Calculated properties

W$_{4}$TaN$_{5}$ [P$\bar{6}$m2] by hybrid DFT (HSE06) => volume 10.2 Å³ per atom
TaVIr2O8 [Immm], -1% biaxial strain in the (001) plane by DFT (r2SCAN) => density of states within about 0.4 eV of the Fermi level 0.305 states/eV per atom, spin polarisation near the Fermi level 23.31 %, largest spin moment on one atom 1.027 μB, energy relative to the unstrained cell 4.847 meV/atom, mean in-plane stress, positive in tension -7.328 GPa
Mg$_{2}$NiCu [Fm$\bar{3}$m] by optPBE-vdW => volume 14.9 Å³ per atom
Na2POF5 [Imm2] by DFT (r2SCAN) (remark: without LO-TO splitting) => highest zone-center phonon 1075 cm⁻¹
GeSi$_{5}$C$_{5}$Sn [P3m1] by DFT-PBEsol => bulk modulus 164 GPa
r-BN, (0001) biaxial strain, ε = +2% by GFN1-xTB (tight binding) => volume 9.6 Å³ per atom; vs measured: unstrained BN (F-43m): volume = 5.91 Å³/atom (diffraction)
Cs$_{2}$Li$_{3}$I$_{5}$ [C2/m] by optB88-vdW => hole mass (harmonic mean over directions) 0.897 m_e
In$_{4}$N$_{3}$As [Pm] by DFT-PBEsol => calculated band gap 0.00 eV
WB$_{2}$ [R$\bar{3}$m] by hybrid DFT (HSE06) => volume 9.1 Å³ per atom; vs measured: WB2 (P6/mmm): volume = 8.03 Å³/atom (diffraction)
NbNO [I41md] by DFT (r2SCAN) => lattice constant a 3.917 Å, lattice constant c 10.30 Å, density 5.168 g/cm³, mean distance to the nearest neighbour 1.938 Å
Ti$_{3}$Mn [Immm] by vdW-DF2 => volume 15.9 Å³ per atom
WC-type NbN [P-6m2] by PET-OMAD-S (machine-learned potential) (remark: without LO-TO splitting) => highest zone-center phonon 539 cm⁻¹
Co$_{2}$FeGa [P4/mmm] by DFT (r2SCAN) => density of states within about 0.2 eV of the Fermi level 0.423 states/eV per atom, mean Fermi velocity 3.759 10⁵ m/s, spin polarisation near the Fermi level -9.66 %, largest spin moment on one atom 2.998 μB
MgMo$_{2}$Si$_{2}$ [P4/mbm] by DFT (r2SCAN) => volume 14.5 Å³ per atom
CsNa$_{2}$BiBr$_{6}$ [R3], (0001) biaxial strain, ε = +1.2% by PET-OMat-S (machine-learned potential) => energy relative to the unstrained cell 0.713 meV/atom, mean in-plane stress, positive in tension 0.251 GPa
Ga$_{3}$AlAsSb$_{2}$P [Pm] by DFT (r2SCAN) => electron effective mass 0.17 electron masses
2H-CuAlO2 [P63/mmc], at 4 GPa by rigid-ion Morse (force field) => volume 9.6 Å³ per atom; vs measured: CuAlO2 (P63/mmc) at ambient pressure: volume = 9.99 Å³/atom (diffraction)
SrAl$_{2}$H$_{2}$ [P$\bar{3}$m1] by DFT-PBEsol => density 2.987 g/cm³, mean distance to the nearest neighbour 1.909 Å, lattice constant a 4.505 Å, lattice constant c 4.542 Å, mean distance from the Al site to its first shell of neighbours 1.729 Å; vs measured: a = 4.528, c = 4.721 Å
Cs$_{4}$KNaAt$_{6}$ [C2/m] by hybrid DFT (HSE06) => energy of mixing from Cs2KAt3 and Cs2NaAt3 in the P-3m1 structure 2.038 meV/atom
Pb$_{3}$SnSeTe$_{3}$ [P4/mmm], (001) biaxial strain, ε = +2% by optB88-vdW (remark: without LO-TO splitting) => highest zone-center phonon 114 cm⁻¹
V$_{3}$S$_{3}$SeTe$_{2}$ [Cm] by r²SCAN+D3(BJ) => density 5.166 g/cm³, mean distance to the nearest neighbour 2.442 Å, lattice constant a 5.757 Å, lattice constant b 9.952 Å, lattice constant c 6.744 Å, β of the conventional cell 104.0 °
HfPdGeSi [Pmn2$_{1}$] by DFT-PBEsol (remark: without LO-TO splitting) => highest zone-center phonon 356 cm⁻¹
BeZn$_{4}$S$_{4}$Te [R3m] by DFT (r2SCAN) => lowest optical phonon at the zone centre (negative if imaginary) 38.08 cm⁻¹
In$_{2}$GaB$_{6}$ [R$\bar{3}$m] by SG4 => lowest optical phonon at the zone centre (negative if imaginary) 33.86 cm⁻¹
LaPd$_{4}$Au [Cmmm] by hybrid DFT (HSE06) => lowest optical phonon at the zone centre (negative if imaginary) -45.93 cm⁻¹
MgTlO$_{6}$I [P312] by DFT (r2SCAN) => calculated band gap 0.89 eV
Mo$_{2}$CGe [R3m], lattice parameters set to V$_{2}$CGe values by DFT-PBEsol => resistivity from phonons at 300 K (in the basal plane) 30.34 μΩ cm, resistivity from phonons at 300 K (along c) 40.30 μΩ cm, electron-phonon coupling constant λ 1.124, electrons' mean free path at 300 K 2.837 nm
MgCdGe$_{2}$As$_{4}$ [I$\bar{4}$], +2% strain along [100], no Poisson relaxation by DFT (r2SCAN) => energy relative to the unstrained cell 2.818 meV/atom, uniaxial stress, positive in tension 1.796 GPa
In$_{2}$H$_{2}$IBr$_{3}$ [P3m1] by optB88-vdW => formation energy -0.44 eV per atom
TiHfTaGe6 [P2], at 4.5 GPa by DFT-PBEsol => volume 15.7 Å³ per atom
Pb$_{2}$SnS$_{2}$Te [P$\bar{3}$m1], uniaxial [0001] strain of +1.2% by WC => calculated band gap 0.00 eV
Mg2Zn3O5 [Cm], on the lattice of Cd2Zn3O5 by BEEF-vdW => calculated band gap 1.31 eV; vs measured: Zn0.6Mg0.4O (alloy, wurtzite, P63mc): optical gap = 4.35 eV (film, 298 K, direct-gap plot, excitonic edge, barrier layer, optical transmittance)